Computed values

Tl2NaIrF6 (space group Fm-3m) / WC (remark: doubtful) / hole mass (harmonic mean over directions): 6.742 m_e
stannite ZnCu2GeSe4 (space group I-42m) / r²SCAN (remark: doubtful: the gap is so narrow that the bands may be crossed or inverted) / calculated smallest direct gap: 0.091 eV [lab value: ZnCu2GeSe4 (I-4): band gap = 1.38 eV (powder, diffuse reflectance)]
trigonal CrSeTe (space group P3m1) / HSE06 / magnetic moment: 0.87 μB/atom
tetragonal HfCa2Se4 (space group I4/mmm) / MACE-MPA-0 (machine-learned potential) (remark: without LO-TO splitting) / highest zone-center phonon: 243 cm-1
trigonal Ge3N4 (space group P31c), ε_biax = +1.2% in the (11-20) plane / HSE06 / calculated band gap: 3.68 eV
BaZrAsPO8 (space group Cm), -0.8% biaxial strain in the (001) plane / HSE06 / calculated band gap: 6.00 eV
cubic ordered Al0.25In0.75N (space group P-43m) / r²SCAN / density: 6.284 g/cm³ / mean distance to the nearest neighbour: 2.008 Å / lattice constant a: 4.834 Å / mean distance from the Al site to its 4 nearest neighbours: 1.917 Å
tetragonal PtRh (space group I4_1/amd) / r²SCAN / lattice constant a: 3.867 Å / lattice constant c: 7.756 Å / density: 17.06 g/cm³ / mean distance to the nearest neighbour: 2.735 Å
tetragonal RhIr2V (space group P4/mmm), ε_biax = +2% in the (110) plane / optB88-vdW / lowest optical phonon at the zone centre (negative if imaginary): 55.08 cm⁻¹
orthorhombic PtGe2 (space group Pnnm), ε_biax = -2% in the (001) plane / r²SCAN / density of states within about 0.2 eV of the Fermi level: 0.421 states/eV per atom / energy relative to the unstrained cell: 8.351 meV/atom / mean in-plane stress, positive in tension: -3.407 GPa
monoclinic Ag2Au3 (space group C2/m), (001) in-plane biaxial strain of +2.4%, no out-of-plane cell relaxation / r2SCAN+rVV10 / density of states within about 0.2 eV of the Fermi level: 0.255 states/eV per atom / energy relative to the unstrained cell: 17.01 meV/atom / mean in-plane stress, positive in tension: 6.177 GPa
K2PbBiSb (space group Ima2) / rev-vdW-DF2 / volume: 43.3 Å³/atom
CuAu-type InCuS2, ε_biax = +3% in the (110) plane / LDA / volume: 20.5 Å³/atom [lab value: unstrained InCuS2 (I-42d): volume = 21.22 Å³/atom (diffraction)]
hexagonal Zn2Hf (space group P6/mmm) / PBEsol / volume: 16.2 Å³/atom [lab value: Zn2Hf (Fd-3m): volume = 16.34 Å³/atom (diffraction)]
tetragonal Ni2ReTi3 (space group P4/mmm) / PBEsol / lowest optical phonon at the zone centre (negative if imaginary): 100.9 cm⁻¹
Si2GeSn (space group P3m1), at 1 GPa / PBEsol / density of states within about 0.2 eV of the Fermi level: 0.155 states/eV per atom / mean Fermi velocity: 3.931 10⁵ m/s
rhombohedral PtSSe (space group R-3m), +5.4% [1-100]/[0001] shear strain / r2SCAN+D3(BJ) / energy relative to the unstrained cell: 1.780 meV/atom / shear stress: 0.373 GPa
trigonal W3TaCN3 (space group P3m1) / PBEsol / lattice constant a: 3.019 Å / lattice constant c: 12.27 Å / density: 13.48 g/cm³ / mean distance to the nearest neighbour: 1.963 Å
monoclinic OsRbCsO2F4 (space group Cm) / LDA / electron effective mass: 3.50 m_e
orthorhombic Al4CuNi2Co (space group Pmmm) / SevenNet-l3i5 (machine-learned potential) / shear modulus (Hill average): 44.52 GPa / Young's modulus (Hill average): 122.1 GPa / Poisson's ratio (Hill average): 0.371 / longitudinal speed of sound in a polycrystal: 6.069 km/s / transverse speed of sound in a polycrystal: 2.746 km/s / elastic Debye temperature: 400.1 K
orthorhombic Nb2CSi (space group Imm2) / HSE06 / formation energy: -0.33 eV/atom
MnPd2PtO6 (space group Cmmm), -0.75% biaxial strain in the (001) plane / WC / density of states within about 0.2 eV of the Fermi level: 0.403 states/eV per atom / spin polarisation near the Fermi level: -21.02 % / largest spin moment on one atom: 4.120 μB
1T-PdSe2 (space group P-3m1), at 15 GPa / PET-MAD-S 1.6 (machine-learned potential) / volume: 17.3 Å³/atom [lab value: PdSe2 (Pbca) at ambient pressure: volume = 21.20 Å³/atom (diffraction)]
monoclinic InAuCs2H6 (space group Cm) / HSE06 (remark: without LO-TO splitting) / highest zone-center phonon: 2063 cm-1
MgPt6Ag (space group Fm-3m) / WC / volume: 15.3 Å³/atom
tetragonal Cu2NiCoRu2Ti6 (space group I4mm) / HSE12 (remark: doubtful: the cell and its end members may not have kept one structure) / energy of mixing from Ti3RuCoCu and Ti3RuNiCu in the P4mm structure: -0.463 meV/atom
rhombohedral MoZnCdMgO6 (space group R3) / r²SCAN (remark: without LO-TO splitting) / highest zone-center phonon: 801 cm-1
orthorhombic Ir5Ta (space group Cmmm), ε_biax = +0.75% in the (001) plane / HSE06 / lowest optical phonon at the zone centre (negative if imaginary): 116.1 cm⁻¹
VCu2Al (space group Fm-3m) / r2SCAN+SOC / magnetic moment: 0.43 μB/atom
Mg5PdAl (space group P4/mmm) / PET-OMat-S (machine-learned potential) / shear modulus (Hill average): 25.17 GPa / Young's modulus (Hill average): 65.10 GPa / elastic constant C11: 88.10 GPa / elastic constant C12: 25.41 GPa / elastic constant C13: 44.61 GPa / elastic constant C33: 66.31 GPa
rhombohedral ordered Ga0.375Al0.625P (space group R3m) / r²SCAN (remark: without LO-TO splitting) / highest zone-center phonon: 484 cm-1
Cs2PbZnF6 (space group Fm-3m) / PET-MAD-S 1.6+D3(BJ) (machine-learned potential) / formation energy: -2.81 eV/atom